DFT results

MoPt2-type VPt2 in Immm by optB86b-vdW → lattice parameter along the a axis 2.729 Å, lattice parameter b 3.796 Å, lattice parameter c 8.370 Å [experimental value: a = 2.724, b = 8.302 Å (X-ray powder diffraction, on the paper's own axes)]
Cs$_{2}$P$_{2}$Se$_{6}$Sn in P2$_{1}$/c, #14 by MS2 → E$_{f}$ -0.67 eV per atom
BaEu$_{2}$O$_{5}$Zn in Pnma, #62 by DFT (r2SCAN) → calculated direct gap E$_{g}$^dir 0.29 eV
AsK$_{3}$Nb$_{2}$Se$_{11}$ in Cc, #9 by vdW-DF2 → E$_{f}$ -0.76 eV per atom
hexagonal holmium manganite in P6$_{3}$cm, #185 by optB86b-vdW (remark: 4f moments left out) → spin moment at the Mn site 3.04 Bohr magnetons [experimental value: ordered moment 3.5 μB (hexagonal, for Mn, 4.2 K)]
fluorite terbium dioxide, 4f electrons in the valence by r²SCAN0 → calculated direct gap E$_{g}$^dir 3.98 eV [experimental value: optical gap 2.0 eV (for charge transfer from O 2p to Tb 4f, at an unstated temperature, by diffuse reflectance)]
rutile-type osmium dioxide by revPBE+D3 → volume per atom 10.7 A^3/atom [experimental value: volume 10.75 Å³/atom (diffraction)]
KLuW2O8 in C2/c by PBE+D3 → volume per atom 13.0 A^3/atom [experimental value: volume 12.85 Å³/atom (293 K, diffraction)]
2H-molybdenum diselenide by vdW-DF-cx → E$_{f}$ -0.69 eV per atom [experimental value: formation enthalpy -234.4 kJ/mol (298 K, fluorine combustion calorimetry)]
mercury indium sulfide (HgIn$_{2}$S$_{4}$) in Fd$\bar{3}$m, #227 by B3LYP → E$_{f}$ -0.52 eV per atom
ytterbium phosphate (YbPO$_{4}$) in I4$_{1}$/amd, #141 by vdW-DF-cx → spin moment at the Yb site 0.81 Bohr magnetons
NaBrO3 in P213 by DFT (r2SCAN) → C$_{33}$ 62.5 GPa, C$_{44}$ 16.7 GPa, C$_{66}$ 16.7 GPa [experimental value: C44 15.1 GPa (298 K, ultrasonic pulse superposition)]
TlCl in Pm-3m, on the r2SCAN+rVV10 structure by G0W0 and the Wannier-Mott model, for the lowest exciton, which may be dark or indirect (remark: with the binding by the Wannier–Mott model) → calculated optical band gap energy 3.56 eV [experimental value: band gap 3.2 eV (cubic)]
half-Heusler MnNiSb by r²SCANh → calculated E$_{gap}$ 0.00 eV [experimental value: band gap 0 eV (C1_b half-Heusler, metallic, no gap)]
palmierite-type barium orthovanadate by r²SCANh → E$_{f}$ -3.16 eV per atom
tetragonal dimanganese antimonide by B3LYP → magnetization M 0.30 μB/atom [experimental value: saturation moment per atom 0.624 μB (Cu2Sb (C38) type, extrapolated to 0 K, magnetization)]